Q: What does r²SCAN+D3(BJ) give for Al3GaP4 in Amm2?
A: The total (electronic + ionic) dielectric constant is 10.

Q: What does PET-OMAD-S (machine-learned potential) give for GaB2NP2 in P3m1?
A: The lowest ω_opt(Γ) (< 0 if imaginary) is 135.4 cm-1, the κ_l,avg (300 K) is 114.2 W/(m K), the κ_ph(300 K) perpendicular to the c axis is 137.4 W/(m K), the lattice contribution to the c-axis thermal conductivity at 300 K is 67.70 W/(m K) and the mean phonon thermal conductivity κ_ph at 300 K, excluding phonon-isotope scattering is 123.9 W/(m K).

Q: What does DFT-LDA give for PtMg2 in Fm-3m, #225 (remark: doubtful)?
A: The DOS within ~0.4 eV of E_F is 0.312 states/eV per atom.

Task: estimate the HSEsol+SOC result for B4AsSb3 in R3m.
Answer: calculated E_g 1.1 eV

Q: What does B1WC give for Mg3HgSe2Te2 in R3m, #160?
A: The calculated E_g is 1.3 eV.

Q: What does SevenNet-0 (machine-learned potential) give for Sr3Ca3SiS8 in R-3m, #166?
A: The stiffness matrix element C44 is 32.56 GPa, the isotropic Poisson ratio (VRH) is 0.272, the aggregate compressional wave velocity V_P is 5.597 km s⁻¹, the transverse elastic wave velocity in the polycrystal is 3.131 km s⁻¹ and the Θ_D (elastic) is 352.0 K.

Task: estimate the SevenNet-0 (machine-learned potential) result for La4Al3GaO12 in P-1.
Answer: ΔH_f -3.2 eV/atom

Q: What does r2SCAN meta-GGA give for K2TlVSe4 in I-42m, #121 (-2% uniaxial strain along [001]) (remark: without LO-TO splitting)?
A: The maximum zone-center phonon frequency (no LO-TO splitting) is 376 cm-1.

Q: What does MACE-MPA-0 (machine-learned potential) give for VRuRhZn in F-43m, #216?
A: The volume per atom is 14 Å³/atom.

Q: What does r2SCAN meta-GGA give for V3Mo2 in R-3m, #166 (-0.75% uniaxial strain along [0001]) (remark: without LO-TO splitting)?
A: The maximum zone-center phonon frequency (no LO-TO splitting) is 278 cm-1.

Task: estimate the rVV10 result for ZrW2S5Se in Cm, #8.
Answer: volume per atom 21 Å³/atom

Q: What does DFT-LDA give for MgCd3At8 in I-42m?
A: The harmonic mean of the directional hole effective masses is 0.385 m_0 and the enthalpy of mixing ΔH_mix from the P42/nmc end members MgAt2 and CdAt2 is -0.628 meV/atom.

Q: What does HSE06 hybrid DFT give for alpha-magnesium sesquicarbide?
A: The calculated E_g is 2.4 eV.

Q: What does DFT (PBEsol) give for MgBi4O8 in P-1, #2 (+2% biaxial strain in the (001) plane)?
A: The calculated minimum direct energy gap is 0.744 eV.

Task: estimate the DFT (PBEsol) result for Pb2HfZrO6 in P1, #1 (at 3 GPa).
Answer: cell length a 4.110 Å, unit-cell edge length b 5.779 Å, unit-cell edge length c 5.835 Å, volumetric mass density 9.345 g/cm^3, nearest-neighbor distance averaged over all atoms 2.115 Å and shortest Zr nearest-neighbour distance 2.002 Å

Task: estimate the LAK result for Be2Ge2P3Sb in C2, #5 (remark: doubtful: it includes the strain energy of another functional's geometry).
Answer: ΔH_f -0.2 eV/atom

Q: What does DD-r²SCANH+SOC give for IGZO in R3m, #160?
A: The calculated E_g is 4.0 eV.
Experimentally, InGaZnO4 (R-3m) has a band gap of 3.5 eV (single crystal).

Q: What does HSE06 hybrid DFT give for silver arsenate in R3c, #161 (on the lattice of Ag3PO4)?
A: The calculated minimum direct energy gap is 1.560 eV.
When unstrained Ag3AsO4 (P-43n) is measured, the band gap is 1.55 eV (powder, diffuse reflectance).

Q: What does SCAN give for TiSn3SSe7 in P3m1, #156?
A: The electron effective mass m* is 0.72 m_0.

Task: estimate the r2SCAN meta-GGA result for NaAgLiRhH6 in P3m1, #156.
Answer: mean electronic dielectric constant ε_∞ 3.701, long-wavelength index of refraction (isotropic average) 1.924 and extraordinary minus ordinary refractive index -0.301

Q: What does DFT (PBEsol) give for ZnAl4Sb4S in R3m, #160 (+3.38% shear strain between [0001] and [1-100]) (remark: without LO-TO splitting)?
A: The maximum zone-center phonon frequency (no LO-TO splitting) is 429 cm-1.

Q: What does DFT-LDA give for Cd2HgZnTe4 in P3m1, #156 (+2.25% shear strain between [0001] and [11-20])?
A: The E_strain is 0.690 meV/atom and the shear stress is 0.306 GPa.

Task: estimate the HISS result for Hg2Mg3S2Te3 in Imm2, #44.
Answer: calculated minimum direct energy gap 1.444 eV and harmonic mean of the directional hole effective masses 0.372 m_0

Q: What does HSE06 hybrid DFT give for CsAgSe in P4/nmm, #129?
A: The calculated minimum direct energy gap is 1.643 eV.